[HSEsol] zinc-blende boron arsenide: cell volume per atom = 13.4 Å³/atom [experimental value: volume 13.63 Å³/atom (diffraction)]
[DFT-r2SCAN] Mn2Pd5Zn (#55): cell volume per atom = 14.6 Å³/atom
[DFT-r2SCAN] olivine cadmium orthogermanate: cell volume per atom = 13.8 Å³/atom [experimental value: volume 13.54 Å³/atom (diffraction)]
[optB86b-vdW] Pb3S2I2 (#12): cell volume per atom = 34.3 Å³/atom
[DFT-r2SCAN] Cr3B4 (#71): cell volume per atom = 8.2 Å³/atom [experimental value: volume 8.20 Å³/atom (diffraction)]
[DFT-r2SCAN] PbSnTeO6 (#163): cell volume per atom = 14.8 Å³/atom
[DFT-r2SCAN] YFe2Al10 (Cmcm): cell volume per atom = 15.4 Å³/atom
[DFT-r2SCAN] CaNi5 (#191): cell volume per atom = 13.4 Å³/atom
[DFT-r2SCAN] Hf3Zr9O4 (#155): cell volume per atom = 17.7 Å³/atom
[r2SCAN+rVV10] BiAs (R3m): cell volume per atom = 27.9 Å³/atom
[r2SCAN+rVV10] Al2TeSe2 (#9): cell volume per atom = 26.9 Å³/atom
[DFT-r2SCAN] PdAg4 (#12): cell volume per atom = 16.9 Å³/atom